First-principles data

HSE06 gives MgInAlTe4 (I-4) a high-frequency dielectric constant ε_∞ of 6.90, an optical index n of 2.63, a birefringence of 0.020, a reflectivity below the band gap of 0.201 and an α_el of 37.1 Å³ per formula unit. r²SCAN predicts that iodide sodalite (Na4Al3Si3O12I) has a high-frequency dielectric constant ε_∞ of 2.35, an ε_ionic of 2.89, an optical index n of 1.53, a birefringence of 0.000, a reflectivity below the band gap of 0.044 and an α_el of 27.1 Å³ per formula unit. r²SCAN gives Y4C3 (I-43d) a high-frequency dielectric constant ε_∞ of 13.7, an ε_ionic of 67.9, an optical index n of 3.71, a birefringence of 0.000, a reflectivity below the band gap of 0.331 and an α_el of 23.6 Å³ per formula unit. r²SCAN predicts that CaMgSi2O6 (C2/c) has a high-frequency dielectric constant ε_∞ of 2.64, an ε_ionic of 3.99, an optical index n of 1.63, a birefringence of 0.026, a reflectivity below the band gap of 0.057 and an α_el of 10.6 Å³ per formula unit. Experiment gives it a refractive index of 1.695 (powder, white light) and a size of the birefringence of 0.03 (diopside, at 589 nm).